Calculated properties

Ca4Bi2O (space group I4/mmm) by r²SCAN → average volume per atom 26.6 Å³ per atom
CoNiSi2 (space group P2_1), (100) facet, t_film = 8.8 Å by DFT-LDA (remark: doubtful: it includes the strain energy of another functional's geometry) → specific surface energy 2.42 J/m^2
rutile SnO2 (space group P42/mnm), (001) surface, 4.8 Å film by HSE06@PBE → computed band gap 2.01 eV; vs experiment: bulk SnO2 (P42/mnm): band gap 3.6 eV (0 K)
Ge2Sb2Te5 (space group Cm), (010) facet, t_film = 12.0 Å by GGA-PBE → CBM depth below vacuum 4.14 eV
W3GeSi5 (space group Cm), Ga replacing Si (site 5 of 5), 1 of 15 replaced by GGA-PBEsol → density of electronic states g(E) within roughly 0.4 eV on either side of the Fermi level 0.183 states/eV per atom
Be3ZnO3Se (space group Pm), neutral Zn interstitial, 32-atom cell, from the pure elements by PET-MAD-S 1.6 (machine-learned potential) → formation enthalpy 2.04 eV
Al3In3P5As (space group P1) by PBE+D3(BJ) (remark: doubtful: it includes the strain energy of another functional's geometry) → heat of formation -0.35 eV per atom
wurtzite AlP (space group P6_3mc), Sn replacing Al, Sn doping level: 12.5% by DFT-LDA → computed largest gap near EF 1.058 eV, computed ε(lowest unoccupied) − ε(highest occupied) 0.000 eV; vs experiment: undoped AlP (F-43m): band gap 2.45 eV (300 K)
Ag2AlGaSe4 (space group I-4), neutral Al-on-Ag antisite (site 2 of 2), 40-atom cell, from the pure elements by PET-OMat-S (machine-learned potential) → formation enthalpy 0.69 eV
ScIn2GaO6 (space group R3) by PBE0 → computed band gap 4.42 eV
TiO2 (space group Pnma), (001) surface, 13.5 Å film by r²SCAN → ionization energy 6.91 eV; vs experiment: TiO2 (P42/mnm): ionisation energy 7.57 eV (single crystal, (001) face, UPS work function plus XPS valence-band edge)
PbGeBr2I2 (space group P2/m), 2D form, 3 ML by rVV10 → ionization energy 6.39 eV